Simulation summary

## CdCl2-type Cl₂Co
r2SCAN results
calculated E_g: 1.5 eV
lab value: optical gap = 3.35 eV (single crystal, charge-transfer absorption edge)

## FeSi-type AlPt
PET-OMat-S (machine-learned potential) results
bulk modulus K: 183 GPa

## orthorhombic ordered Ga₀.₅Al₀.₅As₀.₅Sb₀.₅ in #25
r2SCAN results
average volume per atom: 26 Å3/atom

## orthorhombic GaLuNi in #62
PBE results
ΔE_f: -0.7 eV/atom

## 6H-CSi in #186, pressure 12 GPa, P63mc form 2 before optimization
PBEsol results
lowest ω_opt(Γ) (< 0 if imaginary): 139.6 cm^-1
relative permittivity ε_r (electronic contribution, averaged over directions): 7.054
lab value: CSi (6H, P63mc) at ambient pressure: electronic permittivity = 6.52

## Zr4CAs4 in I4/mmm, -3.6% biaxial strain in the (001) plane
PBE results
remark: without LO-TO splitting
maximum zone-center phonon frequency (no LO-TO splitting): 459 cm^-1

## WCrO6 in Fm-3m
PBE results
remark: doubtful
ΔE_f: -1.7 eV/atom

## tetragonal ordered Sn₀.₁Si₀.₄Ge₀.₅ in #82, +2% uniaxial deformation along [100], cell otherwise fixed
PBEsol results
calculated E_g: 0.4 eV

## fluorite-type CoSi2 in Fm-3m, -1% biaxial strain in the (001) plane
LDA results
average volume per atom: 12 Å3/atom
lab value: unstrained CoSi2 (Fm-3m): volume = 12.87 Å³/atom (diffraction)

## orthorhombic O₆Si₂Zr in #21
PBE results
electron effective mass: 0.64 m₀

## rhombohedral HgI₄Pb in #166
PBE+D3(BJ) results
electron effective mass: 0.46 m₀

## tetragonal Li₂Sc in #139
PW91 results
electronic density of states near the Fermi level (within about 0.2 eV): 0.934 states/eV per atom
mean carrier speed at the Fermi energy: 2.626 10⁵ m/s

## tetragonal EuPb₃ in #123
optB88-vdW+U results
remark: doubtful
electronic density of states near the Fermi level (within about 0.4 eV): 0.422 states/eV per atom

## zinc-blende BeSe in F-43m, +1% uniaxial strain along [110]
GW (G0W0 from PBEsol) results
calculated E_g: 3.6 eV
lab value: unstrained BeSe (adamantine, F-43m): band gap = 4.3 eV (300 K)

## tetragonal O₈SiTiZr₂ in #82
MACE-MPA-0+D3(BJ) (machine-learned potential) results
remark: without LO-TO splitting
maximum zone-center phonon frequency (no LO-TO splitting): 794 cm^-1

## orthorhombic Ge₂NiPt in #26, under uniaxial strain of -1% in the [100] direction
PBE results
electronic density of states near the Fermi level (within about 0.2 eV): 0.286 states/eV per atom
strain energy per atom: 0.706 meV/atom
σ (uniaxial, tension positive): -1.247 GPa

## orthorhombic C₃Ir₆MnZn₅ in #51
PBE results
average volume per atom: 13 Å3/atom

## CoZnOSe in P3m1
CHGNet 0.3.0 (machine-learned potential) results
average volume per atom: 17 Å3/atom

## trigonal B₂NP in #156, (11-20) plane strained biaxially by -1%
PET-MAD-S 1.6 (machine-learned potential) results
remark: without LO-TO splitting
maximum zone-center phonon frequency (no LO-TO splitting): 1028 cm^-1

## hexagonal NiZn in #187
r2SCAN results
remark: doubtful
mean carrier speed at the Fermi energy: 4.522 10⁵ m/s

## Janus SnSSe in P3m1, -2.4% biaxial strain in the (0001) plane
PBE+D3(BJ) results
remark: without LO-TO splitting
maximum zone-center phonon frequency (no LO-TO splitting): 322 cm^-1

## cubic Br₃CsTl in #221
r2SCAN results
electronic density of states near the Fermi level (within about 0.2 eV): 0.228 states/eV per atom

## In2GaBAs4 in I-4, -2% biaxial strain in the (100) plane
PBEsol results
calculated direct gap E_g,dir: 0.453 eV

## Zr3SiO8 in P-43m, +3.6% uniaxial strain along [110]
r2SCAN results
crystallographic density D_x: 5.526 g/cm³
mean NN distance: 1.902 Å
shortest center-to-vertex distance in the Zr coordination polyhedron: 2.057 Å
maximum first-shell bond length around zirconium: 2.105 Å
avg. transverse strain ε_T: -1.093 %